First-principles data

At the PBE+D3(BJ) level, Mo1 S2 Se2 Ta1 (P-6m2, No. 187) ((0001)-plane biaxial strain: +3%) shows a lattice constant a of 3.383 angstrom, a c lattice constant of 12.24 angstrom, a calculated density of 6.826 g/cc, a mean NN distance of 2.524 angstrom, a shortest Mo nearest-neighbour distance of 2.460 angstrom and a longest Mo bond length in the first coordination shell of 2.460 angstrom.
At the r²SCAN level, Au4 Bi1 Sn1 (R3, No. 146) (under 8 GPa) shows a lattice constant a of 5.499 angstrom, a c lattice constant of 13.60 angstrom, a calculated density of 15.60 g/cc, a mean NN distance of 2.840 angstrom and an average Bi-site bond length (16 nearest neighbors) of 3.277 angstrom.
At the PBE+D3(BJ) level, ZnSiN2 (R3m) (+0.8% biaxial strain in the (0001) plane) shows a lattice constant a of 3.084 angstrom, a c lattice constant of 15.50 angstrom, a calculated density of 4.740 g/cc, a mean NN distance of 1.785 angstrom, a shortest N nearest-neighbour distance of 1.653 angstrom and a longest N bond length in the first coordination shell of 2.103 angstrom.
At the GGA-PBEsol level, CuAu-ordered Ga2PAs (P-4m2, No. 115) shows a lattice constant a of 3.921 angstrom, a c lattice constant of 5.550 angstrom, a calculated density of 4.775 g/cc and a mean NN distance of 2.387 angstrom.
According to GGA-PBEsol, SiCO4 (C2221) (-2.4% uniaxial strain along [001]) has a lattice constant a of 6.286 angstrom, a b-axis lattice constant of 6.285 angstrom, a c lattice constant of 6.088 angstrom, a calculated density of 2.875 g/cc, a mean NN distance of 1.425 angstrom and a shortest Si nearest-neighbour distance of 1.628 angstrom.
According to GGA-PBE, wurtzite magnesium telluride (P6_3mc, No. 186) ((0001)-plane biaxial strain: -1%) has a lattice constant a of 4.561 angstrom, a c lattice constant of 7.561 angstrom, a calculated density of 3.704 g/cc, a mean NN distance of 2.803 angstrom, a shortest Mg nearest-neighbour distance of 2.803 angstrom and a longest Mg bond length in the first coordination shell of 2.819 angstrom. When unstrained MgTe (P63mc) is measured, a = 4.54, c = 7.395 Å. When unstrained MgTe (wurtzite, P63mc) is measured, the density is 3.85 g/cm³.
According to GGA-PBE, Al1 In1 N2 (P3m1, No. 156) has a lattice constant a of 3.336 angstrom, a c lattice constant of 5.500 angstrom, a calculated density of 5.318 g/cc and a mean NN distance of 1.967 angstrom.
According to GGA-PBEsol, Co8 Ge3 Si1 (Imm2, No. 44) (under 16 GPa) has a lattice constant a of 3.854 angstrom, a b-axis lattice constant of 9.587 angstrom, a c lattice constant of 6.674 angstrom, a calculated density of 9.663 g/cc, a mean NN distance of 2.272 angstrom and a shortest Ge nearest-neighbour distance of 2.225 angstrom.
At the GGA-PBEsol level, Al5 In3 N8 (P3m1, No. 156) (uniaxial [0001] strain of +4.5%) shows a lattice constant a of 3.228 angstrom, a c lattice constant of 22.29 angstrom, a calculated density of 4.882 g/cc, a mean NN distance of 1.971 angstrom, a shortest In nearest-neighbour distance of 2.099 angstrom and a longest In bond length in the first coordination shell of 2.244 angstrom.
According to PBE+D3(BJ), Cd2 Cl6 Zn1 (C2/m, No. 12) ((010)-plane biaxial strain: +0.8%) has a lattice constant a of 11.99 angstrom, a b-axis lattice constant of 3.730 angstrom, a c lattice constant of 10.53 angstrom, a calculated density of 3.850 g/cc, a mean NN distance of 2.556 angstrom and a shortest Cd nearest-neighbour distance of 2.637 angstrom.
According to GGA-PBE, Pd4Au3Ag (C2/m) has a lattice constant a of 12.50 angstrom, a b-axis lattice constant of 2.854 angstrom, a c lattice constant of 9.443 angstrom, a calculated density of 14.11 g/cc, a mean NN distance of 2.847 angstrom and a β angle of the conventional unit cell of 128.2 degrees.
At the r²SCAN level, SnGeS3Se (Ima2) shows a lattice constant a of 7.541 angstrom, a b-axis lattice constant of 10.21 angstrom, a c lattice constant of 7.050 angstrom, a calculated density of 4.485 g/cc, a mean NN distance of 2.477 angstrom and a shortest Se nearest-neighbour distance of 2.562 angstrom.
At the rev-vdW-DF2 level, Hg1 S2 Sn1 (P-6m2, No. 187) shows a lattice constant a of 4.118 angstrom, a c lattice constant of 16.62 angstrom, a calculated density of 5.218 g/cc and a mean NN distance of 2.567 angstrom.
According to GGA-PBE, TmMn4B4 (P42/n) has a lattice constant a of 6.986 angstrom and a c lattice constant of 3.926 angstrom.
At the PBE+U level, F7 Fe1 Mn1 Sr1 (C2, No. 5) shows a lattice constant a of 11.09 angstrom, a b-axis lattice constant of 10.39 angstrom, a c lattice constant of 5.533 angstrom and a β angle of the conventional unit cell of 118.8 degrees.
At the GGA-PBEsol level, Ni3 Pt1 Si4 (Amm2, No. 38) shows a lattice constant a of 3.342 angstrom, a b-axis lattice constant of 6.079 angstrom, a c lattice constant of 9.523 angstrom, a calculated density of 8.302 g/cc and a mean NN distance of 2.341 angstrom.